formula; symmetry; case; functional; remark; result; experiment
B2NP; P-4m2; -; PBEsol; -; elastic Debye temperature 1303 K; -
hexagonal Mn2N (manganese nitride); P63/mmc, #194; at 6 GPa; r2SCAN; -; lowest optical phonon at the zone centre (negative if imaginary) 170.8 cm⁻¹; -
tetragonal Ag2Cu2TiTe4 (silver copper titanium telluride); I-42m, #121; -1.5% biaxial strain in the (001) plane; WC; -; calculated band gap 1.0 eV; -
rock-salt AlN; -; -; LDA; -; volume 8 Å³ per atom; AlN (P63mc): volume 10.43 Å³/atom (diffraction)
orthorhombic Ta-Nb-V-Mn compound TaNb2V3Mn6; Cmmm, #65; -; MACE-MPA-0 (machine-learned potential); -; energy of formation -0.2 eV per atom; -
MgCdMo2N4; P-3m1; -; r2SCAN; -; density of states within about 0.2 eV of the Fermi level 0.051 states/eV per atom; -
hexagonal Sr-Rh-Sn compound SrRh3Sn2; P6mm, #183; -; LDA; doubtful: it includes the strain energy of another functional's geometry; energy of formation -0.6 eV per atom; -
BaSrPb4Te6; C2/m; -1.2% uniaxial strain along [010]; r2SCAN; -; calculated band gap 1.6 eV; -